DFT results

hybrid DFT (HSE06) predicts that Al4Ru3Fe [P4/mmm, no. 123] (remark: without LO-TO splitting) has a highest zone-center phonon frequency of 392 cm-1.
HISS gives cubic calcium zirconate (remark: without LO-TO splitting) a highest zone-center phonon frequency of 630 cm-1.
SevenNet-0+D3(BJ) (machine-learned potential) predicts that Al2Se5 [C2/m, no. 12] (-2% uniaxial strain along [010]) (remark: without LO-TO splitting) has a highest zone-center phonon frequency of 404 cm-1.
HSE12s gives NiCoZrHf [Amm2, no. 38] (remark: without LO-TO splitting) a highest zone-center phonon frequency of 236 cm-1.
PET-OMAD-S (machine-learned potential) gives Al3Ru2Cd [P4/mmm, no. 123] (remark: without LO-TO splitting) a highest zone-center phonon frequency of 413 cm-1.
hybrid DFT (HSE06) predicts that ilmenite-type lithium niobate (+2% biaxial strain in the (11-20) plane) (remark: without LO-TO splitting) has a highest zone-center phonon frequency of 807 cm-1. Experimentally, unstrained LiNbO3 (R-3) has a highest zone-centre phonon of 738 cm⁻¹ (powder, Raman scattering).
hybrid DFT (HSE06) predicts that Al2AgNaS4 [I-4, no. 82] (-1% biaxial strain in the (001) plane) (remark: without LO-TO splitting) has a highest zone-center phonon frequency of 444 cm-1.
DFT (r2SCAN) predicts that KBrCl2 [R-3m, no. 166] (on the lattice of RbBrCl2) (remark: without LO-TO splitting) has a highest zone-center phonon frequency of 268 cm-1.
DFT (r2SCAN) predicts that CaCdAsH [P63mc] (on the lattice of CaCdPH) (remark: without LO-TO splitting) has a highest zone-center phonon frequency of 1411 cm-1.
PET-OMAD-S (machine-learned potential) predicts that Ga2In2PAs3 [R3m, no. 160] (remark: without LO-TO splitting) has a highest zone-center phonon frequency of 317 cm-1.
vdW-DF-cx predicts that CaCdSe2 [P4/mmm] (remark: without LO-TO splitting) has a highest zone-center phonon frequency of 216 cm-1.
DFT (r2SCAN) gives PbMg2S3 [P-3m1, no. 164] (-1% biaxial strain in the (0001) plane) (remark: without LO-TO splitting) a highest zone-center phonon frequency of 358 cm-1.
DFT (r2SCAN) predicts that AuRbS2 [Pmmm, no. 47] (remark: without LO-TO splitting) has a highest zone-center phonon frequency of 342 cm-1.
hybrid DFT (HSE06) predicts that Ni3Ag [Pm-3m] (on the lattice of Ni3In) (remark: without LO-TO splitting) has a highest zone-center phonon frequency of 244 cm-1.
PET-OMat-S (machine-learned potential) gives ScZrLa2Ge2 [Immm, no. 71] (remark: without LO-TO splitting) a highest zone-center phonon frequency of 220 cm-1.
DFT (r2SCAN) predicts that L10 IrV [P4/mmm, no. 123] (+5.4% shear strain between [110] and [001]) (remark: without LO-TO splitting) has a highest zone-center phonon frequency of 257 cm-1.
DFT-PBEsol predicts that InAlSb2 [R3m] (remark: without LO-TO splitting) has a highest zone-center phonon frequency of 313 cm-1.
DFT-PBEsol predicts that magnesium aluminate spinel (+1.2% uniaxial strain along [111]) (remark: without LO-TO splitting) has a highest zone-center phonon frequency of 736 cm-1. When unstrained MgAl2O4 (cubic spinel, Fd-3m) is measured, the highest zone-centre phonon is 768 cm⁻¹ (single crystal, confocal Raman).
hybrid DFT (HSE06) gives In2MnS2Se2 [P1, no. 1] (remark: without LO-TO splitting) a highest zone-center phonon frequency of 315 cm-1.
DFT (r2SCAN) gives SnInAs [F-43m, no. 216] (remark: doubtful; without LO-TO splitting) a highest zone-center phonon frequency of 82 cm-1.
hybrid DFT (HSE06) predicts that NiZnP [P4/nmm, no. 129] (remark: without LO-TO splitting) has a highest zone-center phonon frequency of 396 cm-1.
hybrid DFT (HSE06) gives NiAuIn [Imma] (+3% uniaxial strain along [010], other dimensions held) (remark: without LO-TO splitting) a highest zone-center phonon frequency of 227 cm-1.
hybrid DFT (HSE06) predicts that C15 TiCo2 [Fd-3m] (+1.8% shear strain between [001] and [110]) (remark: without LO-TO splitting) has a highest zone-center phonon frequency of 389 cm-1.
PET-OMAD-S (machine-learned potential) gives Hg5Ir2 [C2/m, no. 12] (on the lattice of Ir2Ag5) (remark: without LO-TO splitting) a highest zone-center phonon frequency of 171 cm-1.